Simulation summary

crystal; space group; theory; calculated electronic band gap [eV]; measured
Al2AsSb; P-4m2; PBE+D3; 0.81; -
Bi2Te3; R-3m; HSE06@PBE; 0.51; band gap 0.15 eV (rhombohedral tetradymite, spectroscopy)